* VSn3O8 [Immm]: SevenNet-0 (machine-learned potential) bulk modulus B 172 GPa
* Si2AsP, atomically thin sheet: HSEsol (remark: doubtful) conduction band minimum below the vacuum level 3.7 eV
* cubic SrF2(311) [Fm-3m], d_slab = 10.6 Å: LDA conduction band minimum below the vacuum level 1.9 eV
* Ca3BN3(110) [P4/mmm], d_slab = 12.6 Å: HSE06@PBE conduction band minimum below the vacuum level 1.8 eV
* CoPdSi2(100) [P21], d_slab = 13.8 Å: MACE-MPA-0 (machine-learned potential) surface energy per unit area 1.1 J/m²
* MgMnZn2Cl8, atomically thin sheet: LDA conduction band minimum below the vacuum level 4.6 eV
* B11 TiCu(001), d_slab = 17.8 Å: LDA density of states within about 0.2 eV of the Fermi energy 0.968 states/eV per atom
* Co3Fe [Pm-3m]: PET-OMat-S (machine-learned potential) average volume per atom 11 A^3/atom
* Ta2PdSe6 [C2/m], neutral Pd-on-Ta antisite, 27-atom cell, from the pure elements: r2SCAN+rVV10 (remark: doubtful: it includes the strain energy of another functional's geometry) defect formation enthalpy ΔHf 3.4 eV
* SnGe(010) [P21/m], H-terminated 8.8 Å slab: LDA calculated VBM–CBM gap 0.5 eV
* bcc Fe(110), d_slab = 16.0 Å: PBEsol calculated VBM–CBM gap 0.0 eV [expt.: bulk Fe (Im-3m): band gap = 0 eV (a metal, no gap)]
* GaAlSb2 [Cm], neutral gallium vacancy (V_Ga), referenced to the elemental phases, 32 atoms per supercell, biaxial ε∥ = -1% in (11-20): LDA (remark: doubtful: it includes the strain energy of another functional's geometry) defect formation enthalpy ΔHf 2.3 eV
* Hf2SnSiO8 [I-4m2], Ta substituting for Hf (4-fold site), 1 in 4: MACE-MPA-0 (machine-learned potential) energy of substitution 2.2 eV
* CoFe [R-3m], (11-20) surface, 3.8 Å film: PBE calculated VBM–CBM gap 0.0 eV [expt.: bulk CoFe (phase not stated): band gap = 0 eV (metallic, no gap)]
* PtSeTe [P3m1], atomically thin sheet, 1 monolayer: PBE+D3(BJ) formation enthalpy -0.2 eV per atom
* MgZnO2 [P-4m2], neutral Mg vacancy, 32-atom cell: r2SCANh calculated largest eigenvalue gap in the neighborhood of the Fermi level 2.697 eV, calculated energy of the lowest unoccupied state relative to the highest occupied state 0.000 eV, net magnetic moment of the simulation cell (spin only) 2 μ_B, maximum atom-resolved spin moment 0.321 μ_B [expt.: MgZnO2 (alloy, P63mc): band gap = 4.5 eV (film)]
* hexagonal Na3Sb [P63/mmc], Pb substituting for Na (11-fold site), 1 in 18: PBE lattice parameter along the a axis 5.385 Å, unit-cell edge length c 9.555 Å, average distance from the dopant site to its 11 nearest neighbors 3.469 Å, ΔV_atom/V_atom 1.027 %
* BiYO3 [P3m1], (11-20) surface, 7.5 Å film: PBEsol IP 4.4 eV
* β-ZnP2(001), d_slab = 3.7 Å: HSE06@PBE conduction band minimum below the vacuum level 4.3 eV
* MgCdZnO3 [P3m1], neutral cadmium vacancy (V_Cd), 24-site supercell: PBEsol net magnetic moment of the simulation cell (spin only) 2 μ_B, maximum atom-resolved spin moment 0.245 μ_B
* Pt2GeSi [Pmn21]: PBEsol formation enthalpy -0.6 eV per atom
* ZrTiO4 [I-4m2]: PBE lattice parameter along the a axis 3.915 Å, unit-cell edge length c 10.23 Å, mass density 4.301 g cm⁻³, mean nearest-neighbor separation 1.999 Å, smallest interatomic separation 1.988 Å [expt.: ZrTiO4 (orthorhombic, Pbcn): density = 5.15 g/cm³ (theoretical density from unit cell)]
* WSSe [R3m], sheet, 1 layer: HSE06@PBE (remark: doubtful) IP 5.3 eV
* CoNi2Al2(010) [Imm2], d_slab = 3.5 Å: PBE mean nearest-neighbor separation 2.390 Å, vertical distance between the film's topmost and bottommost nuclei 1.982 Å, smallest interatomic separation 2.375 Å